First-principles data

Within PET-OMat-S (machine-learned potential), Ag3TaSSe3 in R3m, no. 160 (remark: without LO-TO splitting) is found to have a maximum zone-center phonon frequency (no LO-TO splitting) of 371 cm⁻¹.

Within DFT (LDA), V7Mo2 in C2/m, no. 12 (external pressure of 6 GPa) is found to have a density of states within about 0.2 eV of the Fermi energy of 1.321 states/eV per atom.

Within SevenNet-0 (machine-learned potential), Ti5Sn3 in P63/mcm is found to have a mean atomic volume of 19.2 Å³ per atom. In experiments on it, the volume is 19.13 Å³/atom (diffraction).

Within DFT (r2SCAN), TaPd3Si5 in Imm2, no. 44 is found to have a density of states within about 0.2 eV of the Fermi energy of 0.413 states/eV per atom.

Within EAM (force field), Pt2Pd5 in C2/m, no. 12 ((001) plane strained biaxially by +2%) is found to have a mean atomic volume of 14.8 Å³ per atom.

Within HSE06+D3, C4H5BrClN3 in P-1, no. 2 ((001) plane strained biaxially by +4.5%) is found to have a calculated band-gap energy of 3.72 eV.

manganese silicon nitride in P63/mmc, no. 194 was studied in DFT (PBEsol) (remark: not the ground state), where its lowest zone-centre optic mode frequency (negative when imaginary) equals 111.2 cm⁻¹.

Within DFT (PBEsol), Ti2Mn2Co2GaAl in P-4m2, no. 115 is found to have a ΔEf of -0.43 eV/atom.